| formula | space group | system | measured | functional | remark | result |
|---|---|---|---|---|---|---|
| CuO | - | sheet | - | GGA-PBEsol | - | work function 4.99 eV |
| TaNbO5 | Cm, #8 | +2.25% [100]/[010] shear strain | - | r²SCAN | - | energy relative to the unstrained cell 0.527 meV/atom; shear stress 0.531 GPa |
| Nb3TaO8 | C222 | +2% biaxial strain in the (100) plane | - | revPBE | doubtful | density of states within about 0.4 eV of the Fermi level 0.230 states/eV per atom |
| In2Ga2SSe3 | P3m1, #156 | -1.5% (0001) biaxial strain, out-of-plane dimension fixed | - | optB88-vdW | - | theoretical band gap 0.58 eV |
| hawleyite (cadmium sulfide) | - | - | CdS (F-43m): highest zone-centre phonon = 246 cm⁻¹ (film, 4.1 nm, 100 K, in situ resonant Raman) | PET-OMat-S+D3(BJ) (machine-learned potential) | without LO-TO splitting | highest zone-center phonon frequency 232 cm⁻¹ |
| Ag2Co7Sn3 | P3m1, #156 | - | - | MACE-MPA-0 (machine-learned potential) | without LO-TO splitting | highest zone-center phonon frequency 219 cm⁻¹ |
| SnPb5Si2 | P3m1 | at 6 GPa | - | r²SCAN | - | volume 30.9 Å³ per atom |
| CsCuZrN2 | P-4m2 | - | - | GGA-PBEsol | - | theoretical smallest direct gap 1.069 eV |
| Cu3Zn3P4 | P-43m, #215 | - | - | GGA-PBEsol | - | lattice constant a 5.449 Å; density 5.241 g/cm³; mean distance to the nearest neighbour 2.342 Å |
| ordered Sn0.5Ge2.5N4 | Pm, #6 | biaxial ε_∥ = -1.2%, (001) plane | - | GGA-PBEsol | doubtful | hole mass (harmonic mean over directions) 2.992 m_e |
| ZrTi4V2N7 | R3m, #160 | - | - | PET-OMat-S (machine-learned potential) | - | formation energy -1.54 eV per atom |
| ordered Ta0.5Nb0.5 | R-3m, #166 | - | - | LDA | - | density of states within about 0.2 eV of the Fermi level 1.382 states/eV per atom; mean Fermi velocity 4.768 10⁵ m/s |